First-principles data

Ba3Cr2S6 (I4/mmm) | GGA-PBEsol | average volume per atom: 24.0 Å^3/atom
chalcopyrite AgAlSe2 (I-42d), -1% uniaxial strain along [001] | PET-OMat-S (machine-learned potential) | average volume per atom: 25.2 Å^3/atom [experiment: unstrained AgAlSe2 (I-42d): volume 23.83 Å³/atom (diffraction)]
CdSnGeZnO4 (Pm, No. 6) | DFT-LDA | average volume per atom: 13.6 Å^3/atom
TaNbV3 (Cm, No. 8), under 6 GPa pressure | r²SCAN | average volume per atom: 14.8 Å^3/atom
NbRhPb (F-43m) | r²SCAN | average volume per atom: 20.4 Å^3/atom
CaMnCr4Se8 (F-43m, No. 216), ε_[111] = +1%, uniaxial | PET-OMat-S (machine-learned potential) | average volume per atom: 23.2 Å^3/atom
TaNbV2N4 (Pmm2, No. 25) | GGA-PBEsol | average volume per atom: 9.6 Å^3/atom
PdCu2Sn2 (P-6m2) | AM05 | average volume per atom: 17.6 Å^3/atom
RbNaZn2P2 (P4mm, No. 99) | optB88-vdW | average volume per atom: 22.8 Å^3/atom
PbSiC (Cm, No. 8) | HISS+SOC | average volume per atom: 22.4 Å^3/atom
BaLaNiO4 (I4mm, No. 107) | HSE | average volume per atom: 13.6 Å^3/atom
HfZrSe2Te2 (P-3m1, No. 164), (0001) biaxial strain, ε = +1% | optB88-vdW | average volume per atom: 29.0 Å^3/atom
Ag8Al (I4/mmm, No. 139), (110) biaxial strain, ε = +3% | GFN1-xTB (tight binding) | average volume per atom: 18.7 Å^3/atom
MoW2Mn6Pt3 (C2/m) | GGA-PBEsol | average volume per atom: 12.9 Å^3/atom
LuZnGa2 (P4/mmm) | HSE | average volume per atom: 18.2 Å^3/atom
LaPdGa (P-6m2, No. 187) | optB88-vdW | average volume per atom: 23.0 Å^3/atom
Ta3CuAl2 (Pm, No. 6) | r²SCAN | average volume per atom: 16.4 Å^3/atom
CsCuS (Cmcm), +1.2% uniaxial strain along [010] | PET-OMat-S (machine-learned potential) | average volume per atom: 34.6 Å^3/atom
VRh3 (Pm-3m, No. 221) | GGA-PBEsol | average volume per atom: 13.2 Å^3/atom [experiment: volume 13.66 Å³/atom (diffraction)]
In2AlGaAs2Sb2 (Pm, No. 6), (001) biaxial strain, ε = +1.5% | r²SCAN | average volume per atom: 29.3 Å^3/atom
MgZn4Se3Te2 (R3m, No. 160), (0001) biaxial strain, ε = +2% | HSE | average volume per atom: 27.0 Å^3/atom
cubic antiperovskite Ca3GeO, ε_[001] = +0.75%, uniaxial | GGA-PBEsol | average volume per atom: 20.4 Å^3/atom [experiment: unstrained Ca3GeO (Pm-3m): volume 21.14 Å³/atom (diffraction)]
Ca2La4Pd5Pt (I4/mmm, No. 139) | r²SCAN | average volume per atom: 23.7 Å^3/atom
KYTe2 (R-3m, No. 166) | HSE | average volume per atom: 35.7 Å^3/atom